Pt4Cu (R-3m) by GGA-PBEsol -> atomic volume 14 Å³ per atom
Sn2CaSe3 (C2/m) by r²SCAN -> atomic volume 27 Å³ per atom
PtCaSi (P2_13) by HSE -> atomic volume 21 Å³ per atom
W3Cr2V3 (Fmmm) by MACE-MPA-0 (machine-learned potential) -> atomic volume 14 Å³ per atom
SrNi2ZnF8 (Cmmm) by r2SCAN+rVV10 -> atomic volume 13 Å³ per atom
CrMo2Au12 (I4/m) by r²SCAN -> atomic volume 17 Å³ per atom
Pt4Si (P4/nmm) by r²SCAN -> atomic volume 15 Å³ per atom
TaNb3W4 (I4mm) by PET-OMat-S (machine-learned potential) -> atomic volume 17 Å³ per atom
In2PAs (Pmc2_1) by GGA-PBEsol -> atomic volume 27 Å³ per atom
ZrPtIn2 (P4/mmm) by PET-OMat-S (machine-learned potential) -> atomic volume 20 Å³ per atom
Mg2Ca6O (Fm-3m) by GGA-PBEsol -> atomic volume 29 Å³ per atom
TiHfGe4 (C2/m) by GGA-PBEsol -> atomic volume 17 Å³ per atom
cadmium pyrotantalate (Cd2Ta2O7) (C2/m) by GGA-PBEsol -> atomic volume 15 Å³ per atom; vs expt.: Cd2Ta2O7 (Fd-3m): volume = 12.71 Å³/atom (diffraction)
Cu2AlBSe4 (I-4) by PET-MAD-S 1.6 (machine-learned potential) -> atomic volume 19 Å³ per atom
Y2PoTe (P4/mmm) by r²SCAN -> atomic volume 31 Å³ per atom
InP (P42/mnm) by GGA-PBEsol -> atomic volume 27 Å³ per atom; vs expt.: InP (F-43m): volume = 25.27 Å³/atom (diffraction)
AlCuSSe (Cc) by HSE -> atomic volume 20 Å³ per atom
TaPtZn2 (P4mm) by GGA-PBEsol -> atomic volume 15 Å³ per atom
ZrTeHI (R3m) by r2SCAN+D3(BJ) -> atomic volume 23 Å³ per atom
Ga2Mn2Sc2C (C2/m) by GGA-PBEsol -> atomic volume 14 Å³ per atom
monoclinic aluminium niobate by GGA-PBEsol -> atomic volume 12 Å³ per atom
GaWSrO5 (C2/c) by r²SCAN -> atomic volume 13 Å³ per atom
Rh4Pd (Immm) by GGA-PBEsol -> atomic volume 14 Å³ per atom
Mn2WMoV12 (I4/mmm) by PET-OMat-S (machine-learned potential) -> atomic volume 13 Å³ per atom
Mn4WNb5 (P4/mmm) by r²SCAN -> atomic volume 15 Å³ per atom
NiTa2Ge (P2_1/m) by GGA-PBEsol -> atomic volume 15 Å³ per atom
Pt2NiCoFe12 (I4/mmm) by PET-OMat-S (machine-learned potential) -> atomic volume 12 Å³ per atom
Al5GaAs4Sb2 (Cm) by r²SCAN -> atomic volume 25 Å³ per atom
Ag4TeSeS4 (Cm) by GGA-PBEsol -> atomic volume 19 Å³ per atom
Cu6Ni6RhCo (Pm) by PET-OMat-S (machine-learned potential) -> atomic volume 11 Å³ per atom
MoNb2Si2 (P4/mbm) by HISS -> atomic volume 15 Å³ per atom
PbZrO4 (I4_1/a) by r2SCAN+rVV10 -> atomic volume 12 Å³ per atom